monoclinic TlSr2YBr8 (P2/m) by r2SCAN+rVV10 shifted to the HSE06 gap => principal refractive index at 589 nm (axis inclined 44° to c) 1.85, n(589 nm) at 44° from the a axis 1.87, nb(589 nm) 1.90
ZrCuIn2 (P4/mmm) by DFT (r2SCAN) => electron occupation of the 4d subshell per zirconium atom 3.3, DOS-weighted average of E − EF over occupied Zr 4d states -1.84 eV, electron occupation of the 3d subshell per copper atom 9.7, DOS-weighted average of E − EF over occupied Cu 3d states -2.73 eV, electron occupation of the 5s subshell per indium atom 1.1, DOS-weighted average of E − EF over occupied In 5s states -5.99 eV
TaNb5Ru4 (C2/m) by DFT (r2SCAN) => resistivity–mean free path product along the worst axis 16.1 ×10⁻¹⁶ Ω m²
rhombohedral Ba2CdTeO6 (R-3) by r2SCAN with spin–orbit coupling => hole-band spin splitting 0.00 meV, spin-splitting parameter α of the valence band 0.00 eV Å, spin splitting of the conduction band 0.00 meV, conduction-band spin-splitting coefficient α 0.00 eV Å
tetragonal Ca2Cu4AuGe3 (P-4m2) by DFT (r2SCAN) => electron occupation of the 3d subshell per copper atom 9.7, DOS-weighted average of E − EF over occupied Cu 3d states -3.27 eV, electron occupation of the 5d subshell per gold atom 9.7, DOS-weighted average of E − EF over occupied Au 5d states -5.03 eV, electron occupation of the 4s subshell per germanium atom 1.6, DOS-weighted average of E − EF over occupied Ge 4s states -8.71 eV
Sr2Rh2Al (Immm) by DFT (r2SCAN) => electric field gradient Vzz at Sr -6.61 ×10²¹ V/m², EFG asymmetry (Sr) 0.22, magnitude of e²qQ/h at the Sr site 48.8 MHz, highest zero-field quadrupole resonance frequency of the Sr nuclei 8.10 MHz, electric field gradient Vzz at Rh -11.1 ×10²¹ V/m², EFG asymmetry (Rh) 0.27
monoclinic TmP5O14 (C2/c) by DFT (r2SCAN) => mean atomic volume 12.6 Å^3/atom; vs experiment: volume 12.58 Å³/atom (diffraction)
Ta4SnC2As (P-6m2) by DFT (r2SCAN) => ε″ (interband, 0.5 eV) 54, ε″ (interband, 0.75 eV) 50, ε″ (interband, 1 eV) 37, ε″ (interband, 1.25 eV) 25, ε″ (interband, 1.5 eV) 29, ε″ (interband, 2 eV) 19
C14H20N2O4 (C2/c) by r2SCAN+rVV10 => theoretical direct band gap 3.37 eV
rhombohedral GaTc3O12 (R3c) by DFT (r2SCAN) => effective mass of conduction electrons within the a–b plane 18 m_e, electron effective mass along c 15 m_e
tetragonal NaNiPS4 (I4/mcm) by DFT (r2SCAN) => ΔEf -0.66 eV per atom
triclinic ScZrV2O6 (P1) by r2SCAN+U => mean atomic volume 11.3 Å^3/atom
monoclinic Sr2Ru2CP2 (C2/m) by DFT (r2SCAN) => Re εr at 633 nm wavelength 4.7, ε2 at 633 nm 13
Tl2Sc2SnS6 (C2/m) by r2SCAN+rVV10 => electron density-of-states effective mass 1.2 m_e, effective density of states in the conduction band at room temperature 3.5e+19 cm^-3, spacing of the two lowest CBs 1.27 eV, hole effective mass mp* 0.59 m_e, hole density-of-states effective mass 1.2 m_e, effective density of states in the valence band at room temperature 3.3e+19 cm^-3
NbPd6Cu (P4/mmm) by DFT (r2SCAN) => minimum Nb–Pd interatomic distance 2.74 Å, Pd–Pd nearest-neighbor distance 2.74 Å, minimum Pd–Cu interatomic distance 2.75 Å
trigonal ordered NiSe0.5S1.5 (P-3m1) by r2SCAN+rVV10 => ΔEf -0.35 eV per atom